First-principles data

When ordered Mg₀.₂₅Hg₀.₂₅Zn₀.₅Te in I4̄, tetragonal is calculated with PBEsol (remark: doubtful), the static permittivity is 12.7. When Cd2Pb3S2Te3 in R3m is calculated with r2SCAN (remark: without LO-TO splitting), the top optical phonon is 256 cm⁻¹. When C₃Nb₅Ta in Cm, monoclinic is calculated with AM05, the density of states within about 0.4 eV of the Fermi level is 0.477 states/eV per atom. When Mg2Rh4GaSi in P4/mmm is calculated with vdW-DF3-opt2 (remark: doubtful: it includes the strain energy of another functional's geometry), the energy of formation is -0.74 eV per atom. When HOScSe in P2₁/m, monoclinic (same cell size and shape as YHOSe) is calculated with PBEsol, the calculated band gap is 1.46 eV. When wurtzite MnO in P63mc is calculated with SevenNet-0 (machine-learned potential) (remark: not the ground state), the volume is 14.1 Å³ per atom. Experiment gives MnO (P63mc) a volume of 13.26 Å³/atom (diffraction). We ran PET-OMAD-S (machine-learned potential) on ordered ZrTa₀.₅Nb₀.₅O₄F in P2, monoclinic (+2.25% equibiaxial strain in (001)) and found that its volume is 13.5 Å³ per atom. When GaAl5SbAs5 in P3m1 (-3% biaxial strain in the (0001) plane) is calculated with HSE06, the volume is 22.8 Å³ per atom.